DFT results

According to DFT-PBE, a sheet of Mn2P2Se5S (remark: not the ground state) has a largest on-site spin moment of 3.917 μB.
According to DFT (LDA), BrRb (P4/mmm) (under +1% of biaxial strain in the (001) plane) has a cell length a of 4.007 Å and a lattice parameter c of 3.954 Å.
At the vdW-DF2 level, Ni-site Co (site 2 of 3) in Mn3Ni8Pt (P4/mmm) (12.5% Co) shows a density of states N(E) averaged over approximately EF ± 0.4 eV of 1.023 states/eV per atom, a spin polarization P close to the Fermi level of -10.45 %, a M_tot per cell of 15.69 μB and a largest on-site spin moment of 3.329 μB.
According to PBE0@PBE, a (100)-oriented surface of O2Zr (P42/nmc) (3.6 Å film) has an ionization energy of 7.66 eV.
According to DFT-PBEsol, a 2D form of Br4Cl2Pb3 (remark: doubtful: it includes the strain energy of another functional's geometry) has a mixing enthalpy ΔH_mix with respect to PbBr2 and PbCl2 in the same 2D structure of 0.724 meV/atom.
According to DFT-r2SCAN, Ni substituting for Ga in AlGa3P4 (P-43m) (1 in 12) has a M_tot per cell of 3 μB and a largest on-site spin moment of 1.267 μB.
At the DFT-PBE level, a (010)-oriented surface of MoW2 (Fmmm) (11.1 Å film) shows a calculated electronic band gap of 0.00 eV.
At the WC level, the (100) surface of TaNbN2 (Imm2) (4.4 Å film) shows a density of states N(E) averaged over approximately EF ± 0.2 eV of 0.898 states/eV per atom.
At the DFT-r2SCAN level, a (010)-oriented surface of B4FeNi3 (Amm2) (5.7 Å film) shows a net magnetic moment μ of 0.23 Bohr magnetons per atom.
At the DFT-PBE level, MgCd2Zn3O6 (C2) shows a polycrystalline longitudinal sound velocity of 5.307 km/s, a transverse wave speed cT in a polycrystalline solid of 2.405 km/s and a Debye temperature derived from elastic moduli of 337.8 K.
At the PET-OMat-S (machine-learned potential) level, Fe8TiW3 (P3m1) shows a shear modulus (VRH average) of 91.14 GPa, a Hill-averaged Young's modulus of 233.2 GPa, a second-order elastic constant C11 of 311.0 GPa, a second-order elastic constant C12 of 110.5 GPa, a second-order elastic constant C13 of 112.6 GPa and a second-order elastic constant C33 of 294.1 GPa.
At the MACE-MPA-0 (machine-learned potential) level, a (110)-oriented surface of alpha-Cr (16.1 Å film) shows a γ_surf of 3.07 J/m². As measured, Cr (bcc, Im-3m) has a mean surface energy of 2.2 J/m².
At the DFT-r2SCAN level, a neutral N vacancy (site 3 of 4) in Ti3AlN4 (P3m1) (32-atom cell) shows a density of states N(E) averaged over approximately EF ± 0.4 eV of 0.511 states/eV per atom.
According to DFT (LDA), a neutral vacancy on the P sublattice in BrInPSn (R3m) (28-atom cell, from the pure elements) (remark: doubtful: it includes the strain energy of another functional's geometry) has a formation energy E_f of 0.57 eV.
At the DFT-r2SCAN level, GeSi (P1) shows a cell length a of 3.920 Å, a lattice parameter b of 5.545 Å and a lattice parameter c of 10.37 Å.
At the DFT-PBEsol level, O4SiZr (I41/amd) shows a cell volume per atom of 10.9 Å³/atom. Experimentally, O4SiZr (I41/amd) has a volume of 10.99 Å³/atom (diffraction).
According to DFT-PBE, CCaFKO3 (P-6m2) has a calculated electronic band gap of 4.40 eV.
According to PET-OMat-S (machine-learned potential), Mo2Si6W (C222) has a lowest zone-center optical phonon frequency (negative if imaginary) of 156.6 cm^-1.
At the DFT (LDA) level, CGe2Si (P3m1) shows a cell volume per atom of 15.7 Å³/atom.
According to LAK, a neutral vacancy on the S sublattice (next to 1 Si and 2 Sn) in S2Se2SiSn (Pm) (24-atom cell) has a calculated largest eigenvalue gap in the neighborhood of the Fermi level of 0.668 eV and a calculated gap between the highest occupied and lowest unoccupied levels of 0.668 eV.
At the r2SCAN+D3(BJ) level, HfPt2Se3S2Te (Cm) shows an E_mix (ref. HfPt2Se5Te and HfPt2S5Te, both Cm) of -6.443 meV/atom.
At the PBE+D3(BJ) level, GeMg2O4Sn (Pm) shows a directionally averaged hole effective mass (harmonic mean) of 1.027 mₑ.
According to DFT-PBE, O-site P (next to 1 Zr) in O6Pb2TiZr (P4mm) (8.33% P) (remark: doubtful: the moment doesn't fit the electron count, so bands are partly filled on this k-mesh) has a M_tot per cell of 0.749 μB and a largest on-site spin moment of 0.180 μB.
According to DFT-r2SCAN, Ge2Th (I41/amd) has a cell length a of 4.039 Å, a lattice parameter c of 16.86 Å, a density of 9.112 g/cm^3, an average nearest-neighbor distance of 2.733 Å and a minimum interatomic distance of 2.519 Å. When it is measured, a = 4.141, c = 14.22 Å (α, x-ray diffraction). When Ge2Th (ZrSi2 type, Cmcm) is measured, the density is 8.64 g/cm³ (pycnometry).
According to DFT-PBEsol, a neutral vacancy on the Hf sublattice in HfO4Zr (P-4m2) (24-atom cell) has an average outward displacement of the defect's nearest neighbors of 0.063 Å and a maximum host-atom displacement Δr_max of 0.262 Å.
According to HSE06@PBE, the (001) surface of Ba2HfO4 (I4/mmm) (13.6 Å film) has a calculated electronic band gap of 4.05 eV.
According to LAK, vacancy-ordered double perovskite Rb2TeCl6 (Fm-3m) (remark: doubtful: it includes the strain energy of another functional's geometry) has a formation energy of -1.54 eV atom⁻¹. As measured, it has a formation enthalpy of -1237 kJ/mol (single crystal, 298 K).
At the DFT-HSE06 level, GaInO6Zn3 (R3m) shows a calculated largest eigenvalue gap in the neighborhood of the Fermi level of 2.790 eV and a calculated gap between the highest occupied and lowest unoccupied levels of 2.790 eV. In the lab, GaInO6Zn3 (amorphous) shows an optical gap of 2.95 eV (298 K, nominal target composition, film Zn content differs, Tauc plot).
At the PBE+D3(BJ) level, Cl8HfZr (P2) shows a density of 3.370 g/cm^3, an average nearest-neighbor distance of 2.388 Å, a cell length a of 6.191 Å, a lattice parameter b of 7.373 Å, a lattice parameter c of 6.304 Å and a β angle of the conventional unit cell of 108.7 °.
At the PET-MAD-S 1.6 (machine-learned potential) level, As3Ga6NPSb (Cm) shows a shear modulus (VRH average) of 41.84 GPa, a Hill-averaged Young's modulus of 105.0 GPa, a maximum phonon frequency at Γ (simulation cell) of 505.9 cm^-1 and an E_mix (ref. Ga6P2As3Sb and Ga6N2As3Sb, both Cm) of -4.648 meV/atom.
According to PBEsol0, Ge3N8Sn3 (R-3m) has a calculated largest eigenvalue gap in the neighborhood of the Fermi level of 2.452 eV and a calculated gap between the highest occupied and lowest unoccupied levels of 2.452 eV.
At the rSCAN level, a (11-20)-oriented surface of Al2NP (R3m) (6.9 Å film) shows a calculated electronic band gap of 1.74 eV.